Benchmark for Hf5Pd9P7 (Amm2)

Volume
- lab: 15.42 Å³/atom (diffraction)
- calculated, DFT (r2SCAN): 15.53 Å³/atom